* K2TiN2 (P-3m1), +1.2% biaxial strain in the (0001) plane: rev-vdW-DF2 calculated band-gap energy 0.00 eV
* S (Cmcm), at 1.5 GPa: HSEsol calculated band-gap energy 1.69 eV [experiment: S (Fddd) at ambient pressure: band gap 2.5 eV]
* Mg3BN3 (P4/mmm, tetragonal), under biaxial strain of +2% in the (001) plane, other dimensions fixed: HSE calculated band-gap energy 1.18 eV
* KNa2YCl6 (R3), -3% biaxial strain in the (0001) plane: HSE calculated band-gap energy 6.85 eV
* Sc2O3 (R-3c): GW (G0W0@r2SCAN) calculated band-gap energy 6.60 eV [experiment: Sc2O3 (Ia-3): band gap 6.0 eV (approximate)]
* Ba2OsN2 (I4/mmm, tetragonal): LDA (remark: doubtful: the gap is so narrow that the bands may be crossed or inverted) calculated band-gap energy 0.02 eV
* orthorhombic PbBr2: HSE calculated band-gap energy 3.96 eV [experiment: optical gap 3.97 eV (8 K, polarized reflectance)]
* Cd5MgSTe5 (Pmm2, orthorhombic): M05 calculated band-gap energy 2.65 eV